Simulation summary

ordered TiAsTe0.5Se0.5 (space group Imm2) / PBEsol (remark: doubtful: it relaxed to a cell whose proportions differ from the given one's by over 8%) / near-Fermi-level density of states (DOS, window half-width ≈ 0.4 eV): 0.201 states/eV per atom / highest Γ-point phonon frequency of the simulation cell: 314.6 cm^-1 / enthalpy of mixing ΔH_mix from the Immm end members TiAsTe and TiAsSe: 20.35 meV atom⁻¹
Pt5Ga (space group P-1) / HSE06 / near-Fermi-level density of states (DOS, window half-width ≈ 0.4 eV): 0.637 states/eV per atom
L10 AgPd, (1+1) SL / PBEsol / near-Fermi-level density of states (DOS, window half-width ≈ 0.4 eV): 0.615 states/eV per atom / polarization-averaged intraband plasma energy: 6.884 eV / ab-plane unscreened plasma frequency: 7.088 eV / c-axis Drude plasma frequency: 6.459 eV / ρ × λ (directional average): 9.087 10⁻¹⁶ Ω m² / bulk resistivity × MFP, basal plane: 8.202 10⁻¹⁶ Ω m²
AlAu (space group P4/nmm) / AM05 / near-Fermi-level density of states (DOS, window half-width ≈ 0.4 eV): 0.276 states/eV per atom
Pb2SiC3 (space group P3m1) / rev-vdW-DF2 / near-Fermi-level density of states (DOS, window half-width ≈ 0.4 eV): 0.143 states/eV per atom
Mo2Te8TiW (space group Pmm2), at 1 GPa / LDA / near-Fermi-level density of states (DOS, window half-width ≈ 0.4 eV): 0.464 states/eV per atom
Mo3N6TiZr2 (space group P312) / r²SCAN+SOC / near-Fermi-level density of states (DOS, window half-width ≈ 0.4 eV): 0.333 states/eV per atom
pyrochlore Lu2O7V2 (space group Fd-3m), at 6 GPa / r²SCAN / near-Fermi-level density of states (DOS, window half-width ≈ 0.4 eV): 0.221 states/eV per atom / spin polarization ratio near the Fermi energy: 99.97 % / maximum spin magnetic moment on a single atom: 0.879 μB; vs measured: Lu2O7V2 (Fd-3m) at ambient pressure: ordered moment = 0.97 μB (powder, for V, 5 K, SQUID saturation moment per V)
CoNbNiSi2 (space group F222) / HISS / near-Fermi-level density of states (DOS, window half-width ≈ 0.4 eV): 0.160 states/eV per atom / spin polarization ratio near the Fermi energy: -16.56 % / maximum spin magnetic moment on a single atom: 1.547 μB
Mg3La2Cu (space group Pmm2) / PBEsol / near-Fermi-level density of states (DOS, window half-width ≈ 0.4 eV): 0.848 states/eV per atom / highest Γ-point phonon frequency of the simulation cell: 268.2 cm^-1
RuIr2 (space group Cmcm) / r²SCAN-L / near-Fermi-level density of states (DOS, window half-width ≈ 0.4 eV): 1.118 states/eV per atom
ordered Sr0.5Ca0.5Zn2Bi2 (space group C2/m) / rMS-RPBEl / near-Fermi-level density of states (DOS, window half-width ≈ 0.4 eV): 0.089 states/eV per atom
PbSi2SnTe6 (space group P312) / rVV10 / near-Fermi-level density of states (DOS, window half-width ≈ 0.4 eV): 0.458 states/eV per atom / VRH shear modulus G: 7.08 GPa / isotropic Young's modulus in the Voigt–Reuss–Hill (VRH) scheme: 19.40 GPa / highest Γ-point phonon frequency of the simulation cell: 432.4 cm^-1 / νH: 0.371
Zn2Hf2BiSb (space group Imma) / HSE06 / near-Fermi-level density of states (DOS, window half-width ≈ 0.4 eV): 0.326 states/eV per atom / enthalpy of mixing ΔH_mix from the P4/nmm end members ZnHfBi and ZnHfSb: 5.604 meV atom⁻¹
Ir3Mn (space group P4/mmm) / HSE06 (remark: not the ground state) / near-Fermi-level density of states (DOS, window half-width ≈ 0.4 eV): 0.713 states/eV per atom / maximum spin magnetic moment on a single atom: 3.993 μB
MoTa5 (space group Cmmm) / HSE06 / near-Fermi-level density of states (DOS, window half-width ≈ 0.4 eV): 0.939 states/eV per atom / VRH shear modulus G: 57.94 GPa / isotropic Young's modulus in the Voigt–Reuss–Hill (VRH) scheme: 159.3 GPa / highest Γ-point phonon frequency of the simulation cell: 193.7 cm^-1 / νH: 0.375 / longitudinal sound velocity vl (polycrystalline): 4.289 km/s